Simulation summary

MgWRh2 [No. 123], +1.5% biaxial strain parallel to (100) / r2SCAN+SOC / volume: 15.1 Å³/atom
cadmium tin nitride [No. 122] / CAM-B3LYP / volume: 15.5 Å³/atom
LaPtI [No. 164] / vdW-DF3-opt1 / volume: 31.9 Å³/atom
silver gallium telluride [No. 1] / DFT-HSE06 (remark: doubtful: it relaxed to a cell whose proportions differ from the given one's by over 8%) / volume: 33.6 Å³/atom; vs measured: AgGaTe2 (I-42d): volume = 29.51 Å³/atom (diffraction)
MoAlB4 [No. 191], uniaxial [1-100] strain of -1.6% / DFT-HSE06 / volume: 8.5 Å³/atom
NaSrTeI [No. 160] / DFT-PBEsol / volume: 35.7 Å³/atom
Hf2MnIr [Fm-3m] / r2SCAN-L / volume: 16.5 Å³/atom
YNiAs [No. 194] / mBEEF / volume: 18.0 Å³/atom
BaPt2In [No. 166] / DFT-PBEsol / volume: 25.2 Å³/atom
Mg2Pd [No. 164] / AM05 / volume: 17.2 Å³/atom
MgGa2S3Se [No. 1] / DFT (LDA) / volume: 21.9 Å³/atom
Ba2STe [No. 123] / DFT-PBEsol / volume: 37.3 Å³/atom